First-principles data

crystal	symmetry	functional	remark	result	observed
orthorhombic bixbyite manganic oxide	-	DFT (PBEsol)	-	local spin moment on Mn 3.13 μB	ordered moment = 4.2 μB (for Mn, 2 K, neutron powder diffraction)
KInS2	No. 15	vdW-DF3-opt2	-	average volume per atom 28 Å³ per atom	volume = 27.91 Å³/atom (diffraction)
spinel mercury chromium selenide	-	r2SCANh	-	average volume per atom 23 Å³ per atom	-
rock-salt RbBr	Fm-3m	revTPSS	-	theoretical Eg^dir 4.69 eV	band gap = 7.4 eV (rocksalt)
Cr5Ge3	No. 140	rVV10	in its own antiferromagnetic order	net magnetization 0.0 μB per atom	-
CsCl-type ScAl	-	AM05	-	average volume per atom 19 Å³ per atom	-
CuAs2O4	P42/mbc	BEEF-vdW	in its own antiferromagnetic order	net magnetization 0.0 μB per atom	saturation moment per atom = 0.15 μB (tetragonal trippkeite (schafarzikite type), 1.85 K, SQUID magnetization)
full-Heusler Pd2HfIn	-	SCAN	-	net magnetization 0.0 μB per atom	-
cubic nickel diselenide	-	AM05	-	enthalpy of formation -0.3 eV/atom	formation enthalpy = -108.78 kJ/mol
indium monoantimonide	-	DFT (PBE)	-	lattice parameter along the a axis 6.633 angstrom	a = 6.48 Å (300 K)
barium manganese arsenide	No. 139	revPBE+D3	-	lattice parameter along the a axis 4.026 angstrom; lattice constant c 13.064 angstrom	a = 4.163, c = 13.448 Å (ThCr2Si2-type tetragonal, powder X-ray diffraction)
C15 ZrZn2	No. 227	SCAN	-	enthalpy of formation -0.4 eV/atom	formation enthalpy = -148 kJ/mol (298 K)
lithium zinc phosphide	No. 216	SCAN	-	theoretical Eg^dir 2.15 eV	-
double perovskite Cs2TlAgBr6	-	PBE0	-	theoretical Eg^dir 0.78 eV	band gap = 0.95 eV (double perovskite, direct, parity-forbidden transition)
hcp elemental magnesium	No. 194	OFR2	the same as without the splitting, since it has no polar mode	highest Γ-point phonon frequency including LO-TO splitting 262 1/cm	-
molybdenum	-	B3LYP	-	net magnetization 0.0 μB per atom	-